{"formula": "Ag2NiGa2Te5", "sg": "No. 5", "xc": "r2SCANh", "volume [Å³ per atom]": 30}
{"formula": "YCuAsO", "sg": "No. 129", "xc": "DFT-r2SCAN", "contrast of the reflectance between polarisations at 555 nm [points]": 17}
{"formula": "AgFeGe2O6", "sg": "C2/c", "case": "temperature: 300", "xc": "Boltzmann equation in r2SCAN+U", "mean width of the phonons, as a share of their frequency, in r2SCAN+U at 300 K [%]": 3.5, "share of the lattice thermal conductivity that is tunnelling between modes at 300 K by the Boltzmann equation in r2SCAN+U [%]": 23.93}
{"formula": "CaMn4O5", "sg": "No. 82", "xc": "r2SCAN+U", "formation energy [eV per atom]": -2.2}
{"formula": "GaHf2(CN2)N3", "sg": "P-6m2", "xc": "DFT-HSE06", "computed band gap [eV]": 3.2}
{"formula": "AgCuZnAlSe4", "sg": "No. 156", "xc": "r2SCAN+rVV10, from the optical spectrum", "plasma energy of the free electrons [eV]": 1.81}
{"formula": "CsZnInAs2", "sg": "C2/m", "xc": "HSE06+D3", "computed band gap [eV]": 0.9}
{"formula": "KGaO2", "sg": "Pna21", "xc": "DD-r2SCANH with spin-orbit coupling", "computed band gap [eV]": 6.8}
{"formula": "RhBO3(0001) surface", "sg": "No. 182", "xc": "DFT-r2SCAN", "surface energy [J/m²]": 1.7}
{"formula": "Sr3IrO6(100) surface", "sg": "No. 14", "xc": "DFT-r2SCAN", "remark": "perhaps lowered by a distortion", "surface energy [J/m²]": 1.1}
{"formula": "Mg3H4O(0001) surface", "sg": "No. 156", "xc": "r2SCAN+rVV10", "surface energy [J/m²]": 0.1}
{"formula": "MgCd2GeTe2Se2", "sg": "No. 160", "xc": "r2SCAN+rVV10", "computed band gap [eV]": 1.1}
{"formula": "LaThGe2MoN7", "sg": "No. 35", "xc": "DFT-HSE06", "computed band gap [eV]": 2.6}
{"formula": "ScZrMoTc3", "sg": "R3m", "xc": "DFT-r2SCAN", "shear modulus [GPa]": 38, "Young's modulus [GPa]": 106}
{"formula": "SmCuO3", "sg": "No. 167", "xc": "r2SCAN+U", "density [g/cm³]": 7.93, "energy above competing phases [meV/atom]": 64}
{"formula": "O3-NaTiO2(10-17) surface", "xc": "DFT-r2SCAN", "work function [eV]": 2.4}
{"formula": "Al5Si3", "sg": "No. 51", "xc": "DFT-r2SCAN", "formation energy [eV per atom]": 0.1}
{"formula": "alpha-zinc orthovanadate", "xc": "DFT-HSE06", "computed band gap [eV]": 4.3, "experiment": "band gap = 2.96 eV (powder, UV-vis absorption edge with integrating sphere)"}
{"formula": "zircon-type hafnium orthosilicate", "case": "temperature: 300", "xc": "DFT-r2SCAN", "lattice thermal conductivity along c at 300 K by the Boltzmann equation in r2SCAN [W/(m K)]": 22.19, "experiment": "thermal conductivity = 13.3 W/(m K) (polycrystal, 97.6% dense, 303 K, laser flash and hot disk)"}
{"formula": "Ti3B4C", "sg": "No. 194", "xc": "DFT-r2SCAN", "formation energy [eV per atom]": -1.1}
{"formula": "Al3BC", "sg": "No. 194", "xc": "DFT-r2SCAN", "electronic permittivity by r2SCAN": 10.74}
{"formula": "chromium monotelluride (CrTe)", "sg": "No. 194", "xc": "DFT-r2SCAN", "remark": "with spin-orbit coupling", "energy above competing phases [meV/atom]": 42}
{"formula": "RuWO4", "sg": "No. 18", "xc": "Meep, on r2SCAN+U with the gap of HSE06", "wire-grid extinction ratio at 365 nm [dB]": 32.5, "wire-grid transmittance at 365 nm [%]": 64}
{"formula": "Cs3Hf3Ge3SbO16(10-11) surface", "sg": "No. 160", "xc": "DFT-r2SCAN", "remark": "may be polar", "surface energy [J/m²]": 0.9}
{"formula": "Sc5InSn3Se12", "sg": "No. 156", "xc": "r2SCAN+rVV10", "volume [Å³ per atom]": 25}
{"formula": "Zr3N12Te4", "sg": "P4/nbm", "case": "no spin", "xc": "DFT-r2SCAN", "density [g/cm³]": 5.98, "cohesive energy [eV/atom]": 4.26}
{"formula": "KTlIn2TeSe3", "sg": "No. 5", "xc": "r2SCAN+rVV10", "density [g/cm³]": 5.94, "energy above competing phases [meV/atom]": 14, "cohesive energy [eV/atom]": 3.22}
{"formula": "Zr2OsPtSb2(001) surface", "sg": "No. 115", "xc": "DFT-PBEsol", "remark": "may be polar", "surface energy [J/m²]": 1.8}
{"formula": "Ru4GaGe3", "sg": "No. 146", "xc": "r2SCAN+rVV10", "volume [Å³ per atom]": 14}
{"formula": "ZnGa4ON4", "sg": "No. 156", "xc": "DFT-r2SCAN", "net magnetic moment [μB per atom]": 0.0}
{"formula": "thallium indium diselenide (TlInSe2)", "sg": "No. 160", "case": "temperature: 300, bands: hse06, carriers: electrons, doping: 19", "xc": "perturbation theory (r2SCAN)", "electronic permittivity, as AMSET was given it": 10.6}
{"formula": "CsCu3O2", "sg": "No. 164", "case": "temperature: 300", "xc": "derived from AMSET without the carriers' screening of phonons (r2SCAN's bands fitted to HSE06's, with spin-orbit coupling), and from the phonons' Boltzmann equation (r2SCAN+U)", "peak figure of merit with holes at 600 K for the lattice scaled from 300 K": 0.36}